First-principles data

Ga5Al2Sb7 (space group I-4m2), +1.2% uniaxial strain along [001]; DFT-r2SCAN; calculated VBM–CBM gap: 0.68 eV
Ge7Si (space group P-4m2), -1.6% biaxial strain in the (001) plane; DFT-r2SCAN; volume per atom: 22.0 Å^3/atom
Ag4Zn2TiGeTe8 (space group C2); SevenNet-0 (machine-learned potential); G_VRH: 9.47 GPa; Young's modulus (Voigt–Reuss–Hill average): 26.30 GPa; Poisson's ratio (Voigt–Reuss–Hill average): 0.389; polycrystalline P-wave velocity: 3.057 km/s; transverse sound velocity vt of the polycrystalline aggregate: 1.303 km/s; Debye temperature from elastic wave velocities: 138.5 K
SeO2 (space group P21); r²SCAN+D3(BJ); volume per atom: 15.3 Å^3/atom; vs experimental value: SeO2 (P42/mbc): volume 14.75 Å³/atom (286 K, diffraction)